DFT results

- Tl2NiO4 (Pnma, orthorhombic): PBE+U volume 15.3 Å³ per atom
- Ni7Ge2Si2 (P3m1, trigonal): LDA density 8.186 g/cm³, mean distance to the nearest neighbour 2.284 Å, lattice constant a 3.847 Å, lattice constant c 9.691 Å, mean distance from the Ni site to its first shell of neighbours 2.485 Å
- Sn6Mn6Sc (P6/mmm, hexagonal), spins ferromagnetic: r2SCAN density of states within about 0.4 eV of the Fermi level 0.501 states/eV per atom, spin polarisation near the Fermi level -14.64 %, largest spin moment on one atom 2.587 μB; vs observed: Sn6Mn6Sc (P6/mmm): ordered moment 2.19 μB (for Mn, 2 K, neutron diffraction)
- Co3Rh3MoTi (P4mm, tetragonal), +1.6% biaxial strain in the (001) plane: PBE calculated band gap 0.00 eV